Ni₂PI in P6̄m2, #187 by PET-OMat-S (machine-learned potential) => G_Hill 15.69 GPa, VRH-averaged elastic modulus E 44.45 GPa, elastic tensor component C11 132.3 GPa, elastic tensor component C12 69.89 GPa, elastic tensor component C13 66.90 GPa, elastic tensor component C33 126.0 GPa
zinc-blende BP by GFN1-xTB (tight binding) => G_Hill 135.0 GPa, VRH-averaged elastic modulus E 317.3 GPa, elastic tensor component C11 304.5 GPa, elastic tensor component C12 92.01 GPa, elastic tensor component C44 158.4 GPa, Poisson's ratio (Voigt–Reuss–Hill average) 0.175 [observed: shear modulus = 157 GPa (polycrystal, derived from nanoindentation modulus and X-ray bulk modulus), Young's modulus = 324 GPa, C11 = 315 GPa (cubic, single crystal, 298 K), C12 = 100 GPa (293 K), C44 = 190 GPa (single crystal, picosecond interferometry at room temperature), Poisson's ratio = 0.19]
LaGaSe3 in Pm-3m by PET-OMAD-S (machine-learned potential) => G_Hill 25.76 GPa, VRH-averaged elastic modulus E 68.57 GPa, relative energy E_rel (reference: R3̄c structure) 219.4 meV/atom, Poisson's ratio (Voigt–Reuss–Hill average) 0.331, isotropic aggregate V_P 4.100 km s⁻¹, transverse acoustic velocity v_T in polycrystalline form 2.061 km s⁻¹
VBC in P-6m2 by PET-OMat-S (machine-learned potential) => G_Hill 93.22 GPa, VRH-averaged elastic modulus E 251.2 GPa, elastic tensor component C11 624.2 GPa, elastic tensor component C12 194.3 GPa, elastic tensor component C13 188.2 GPa, elastic tensor component C33 278.7 GPa
HfTi2VO8 in Pmmm by MACE-MPA-0 (machine-learned potential) => G_Hill 90.71 GPa, VRH-averaged elastic modulus E 237.5 GPa
Fe₂Ni in C2/m, #12 by MACE-MPA-0 (machine-learned potential) => G_Hill 53.85 GPa, VRH-averaged elastic modulus E 144.7 GPa
CaSrSn2O6 in P4/mmm by DFT-PBEsol => G_Hill 88.11 GPa, VRH-averaged elastic modulus E 223.2 GPa, elastic tensor component C11 311.8 GPa, elastic tensor component C12 84.11 GPa, elastic tensor component C13 81.71 GPa
AlB₄Sb₅ in R3m, #160 by PET-MAD-S 1.6 (machine-learned potential) => G_Hill 57.27 GPa, VRH-averaged elastic modulus E 140.6 GPa, elastic tensor component C11 160.8 GPa, elastic tensor component C12 37.71 GPa, elastic tensor component C13 44.87 GPa, elastic tensor component C33 202.2 GPa
SiGe in Pmc21 by MACE-MPA-0 (machine-learned potential) => G_Hill 44.60 GPa, VRH-averaged elastic modulus E 112.4 GPa
Ga₂AlAs₃ in C222, #21 by GFN1-xTB (tight binding) => G_Hill 28.70 GPa, VRH-averaged elastic modulus E 74.08 GPa, maximum zone-centre phonon frequency ω_max of the modelled cell 331.9 cm-1, energy relative to the I4̄m2 ordering -4.278 meV/atom, Poisson's ratio (Voigt–Reuss–Hill average) 0.291, Vickers hardness (empirical model) 4.333 GPa
K₃Mo₂Cl₉ in P6₃/mmc, #194 by MACE-MPA-0+D3(BJ) (machine-learned potential) => G_Hill 8.04 GPa, VRH-averaged elastic modulus E 20.64 GPa, elastic tensor component C11 29.62 GPa, elastic tensor component C12 12.61 GPa, elastic tensor component C13 6.91 GPa, elastic tensor component C33 31.34 GPa
Ba₂TiMoO₆ in Fm3̄m, #225 by PET-OMat-S (machine-learned potential) => G_Hill 89.20 GPa, VRH-averaged elastic modulus E 223.8 GPa, Poisson's ratio (Voigt–Reuss–Hill average) 0.254, isotropic aggregate V_P 6.571 km s⁻¹, transverse acoustic velocity v_T in polycrystalline form 3.772 km s⁻¹, elastic-constant Debye temperature T_D 522.2 K
Ga4PAsSb2 in P1, P1 order with 58% unlike pairs by SevenNet-l3i5 (machine-learned potential) => G_Hill 26.32 GPa, VRH-averaged elastic modulus E 67.62 GPa, maximum zone-centre phonon frequency ω_max of the modelled cell 315.7 cm-1, energy relative to the Cm ordering with 46% unlike pairs -7.567 meV/atom
Hg₅S₃Se₂ in I4̄m2, #119 by Stillinger-Weber (force field) => G_Hill 21.76 GPa, VRH-averaged elastic modulus E 58.33 GPa, elastic tensor component C11 92.98 GPa, elastic tensor component C12 40.16 GPa, elastic tensor component C13 50.09 GPa, elastic tensor component C33 82.53 GPa
WMoN₂ in P3̄m1, #164 by PET-OMat-S (machine-learned potential) => G_Hill 222.2 GPa, VRH-averaged elastic modulus E 550.3 GPa, elastic tensor component C11 569.0 GPa, elastic tensor component C12 225.7 GPa, elastic tensor component C13 211.5 GPa, elastic tensor component C33 736.8 GPa
TaNbO4 in I41md by PET-OMat-S (machine-learned potential) => G_Hill 103.8 GPa, VRH-averaged elastic modulus E 271.7 GPa, elastic tensor component C11 554.7 GPa, elastic tensor component C12 31.85 GPa, elastic tensor component C13 159.6 GPa, elastic tensor component C33 331.3 GPa
In₂GaAl₃P₆ in P3m1, #156, with the lattice vectors of In₂GaAl₃As₆ by PET-OMat-S (machine-learned potential) => G_Hill 36.60 GPa, VRH-averaged elastic modulus E 83.67 GPa, elastic tensor component C11 89.95 GPa, elastic tensor component C12 16.83 GPa, elastic tensor component C13 8.94 GPa, elastic tensor component C33 102.3 GPa
Al4As3Sb in Amm2, on the lattice of Ga4As3Sb by GFN1-xTB (tight binding) => G_Hill 23.00 GPa, VRH-averaged elastic modulus E 56.73 GPa, Poisson's ratio (Voigt–Reuss–Hill average) 0.233, isotropic aggregate V_P 4.214 km s⁻¹, transverse acoustic velocity v_T in polycrystalline form 2.485 km s⁻¹, elastic-constant Debye temperature T_D 279.1 K
Rb₂S in Fm3̄m, #225, with the lattice vectors of K₂S by DFT (LDA) => G_Hill 5.29 GPa, VRH-averaged elastic modulus E 15.21 GPa, elastic tensor component C11 52.21 GPa, elastic tensor component C12 33.54 GPa, elastic tensor component C44 3.55 GPa
BaCaSn₂O₆ in P4/mmm, #123 by SevenNet-0 (machine-learned potential) => G_Hill 72.73 GPa, VRH-averaged elastic modulus E 185.5 GPa, elastic tensor component C11 251.4 GPa, elastic tensor component C12 85.62 GPa, elastic tensor component C13 76.85 GPa, elastic tensor component C33 257.4 GPa
TiNi₂Al in Fm3̄m, #225 by MACE-MPA-0 (machine-learned potential) => G_Hill 54.81 GPa, VRH-averaged elastic modulus E 147.2 GPa, elastic tensor component C11 189.3 GPa, elastic tensor component C12 139.6 GPa, elastic tensor component C44 92.39 GPa, Poisson's ratio (Voigt–Reuss–Hill average) 0.343 [observed: TiNi2Al (phase not stated): Young's modulus = 262.3 GPa (reaction phase in brazed joint, nanoindentation)]
Ca₃Zn₂O₅ in R3̄m, #166 by MACE-MPA-0 (machine-learned potential) => G_Hill 37.43 GPa, VRH-averaged elastic modulus E 102.3 GPa, elastic tensor component C11 197.3 GPa, elastic tensor component C12 108.1 GPa, elastic tensor component C13 76.05 GPa, elastic tensor component C33 237.1 GPa
Li₇VO₆ in R3, #146 by PET-OMat-S (machine-learned potential) => G_Hill 56.85 GPa, VRH-averaged elastic modulus E 141.9 GPa, elastic tensor component C11 164.5 GPa, elastic tensor component C12 60.47 GPa, elastic tensor component C13 58.27 GPa, elastic tensor component C33 162.8 GPa
NiMg in Pm3̄m, #221 by PET-MAD-S 1.6 (machine-learned potential) => G_Hill 30.84 GPa, VRH-averaged elastic modulus E 82.68 GPa, elastic tensor component C11 94.88 GPa, elastic tensor component C12 82.07 GPa, elastic tensor component C44 74.88 GPa, Poisson's ratio (Voigt–Reuss–Hill average) 0.340